Computed values

formula, symmetry, system, observed, method, result
NaMgAs, P4/nmm, -1% (001) biaxial strain, -, HSE06@PBE, calculated band gap 1.77 eV
Li3La, Pm-3m, -, -, DFT (PBE), density of states within about 0.4 eV of the Fermi level 1.389 states/eV per atom; highest zone-centre vibration of the computed cell 262.6 cm⁻¹
antifluorite Mg2Si, -, -, volume = 21.34 Å³/atom (diffraction), DFT (PBE), volume 21.5 Å³ per atom
B2 CuZn, -, -1% (111) biaxial strain, "unstrained CuZn (Pm-3m): band gap = 0 eV (metallic, no gap)", DFT (PBE), calculated band gap 0.00 eV